Computed values

When a sheet of WVS₄ (+2.4% biaxial strain in its plane) is calculated with GGA-PBE (remark: without LO-TO splitting), the top zone-centre optical mode is 387 cm^-1.
We ran MACE-MPA-0 (machine-learned potential) on GeC [P3m1] (remark: without LO-TO splitting) and found that its top zone-centre optical mode is 693 cm^-1.
We ran PET-OMat-S (machine-learned potential) on orthorhombic Ta₃NbSi₄ [Pmmm, orthorhombic] (remark: without LO-TO splitting) and found that its top zone-centre optical mode is 372 cm^-1.
When B2 TiRu (+1.2% uniaxial strain along [110]) is calculated with r²SCAN (remark: without LO-TO splitting), the top zone-centre optical mode is 233 cm^-1.
When alpha-zirconium (-1.5% biaxial strain in the (10-10) plane) is calculated with GGA-PBE (remark: without LO-TO splitting), the top zone-centre optical mode is 158 cm^-1.
We ran PBE+D3(BJ) on rhombohedral indium(II) telluride (InTe) [R3m, rhombohedral] (on the lattice of InSe) (remark: without LO-TO splitting) and found that its top zone-centre optical mode is 235 cm^-1.
We ran GGA-PBEsol on Ca2OsH6 [Fm-3m] (remark: without LO-TO splitting) and found that its top zone-centre optical mode is 1933 cm^-1.
When vacancy-ordered double perovskite dicesium tin hexaiodide (+2% uniaxial strain along [111], other dimensions held) is calculated with PET-OMat-S (machine-learned potential) (remark: without LO-TO splitting), the top zone-centre optical mode is 149 cm^-1.
When orthorhombic GaAl₄P₅ [Imm2, orthorhombic] is calculated with GGA-PBEsol (remark: without LO-TO splitting), the top zone-centre optical mode is 447 cm^-1.
We ran r²SCAN on Ge2SiN4 [Cc] (-2% uniaxial strain along [010]) (remark: without LO-TO splitting) and found that its top zone-centre optical mode is 921 cm^-1.
We ran DFT-LDA on trigonal Ga₄TeSe₂S [P3m1, trigonal] (remark: without LO-TO splitting) and found that its top zone-centre optical mode is 317 cm^-1.
When cinnabar-type mercury(II) selenide (+2.25% biaxial strain in the (0001) plane, other dimensions held) is calculated with PET-MAD-S 1.6+D3(BJ) (machine-learned potential) (remark: without LO-TO splitting), the top zone-centre optical mode is 228 cm^-1. Measurements on unstrained HgSe (F-43m) find a highest zone-centre phonon of 133 cm⁻¹ (90 K, Raman scattering).
When monoclinic HfPtSe₄ [P2/m, monoclinic] is calculated with rVV10 (remark: without LO-TO splitting), the top zone-centre optical mode is 209 cm^-1.
We ran PET-MAD-S 1.6 (machine-learned potential) on monoclinic Hf₂TiCN₂ [Pm, monoclinic] (remark: without LO-TO splitting) and found that its top zone-centre optical mode is 676 cm^-1.
When trigonal SnGe₃ [P3̄m1, trigonal] is calculated with GGA-PBE (remark: without LO-TO splitting), the top zone-centre optical mode is 261 cm^-1.
We ran GGA-PBEsol on LiTaO3 [Cmcm] (remark: without LO-TO splitting) and found that its top zone-centre optical mode is 878 cm^-1.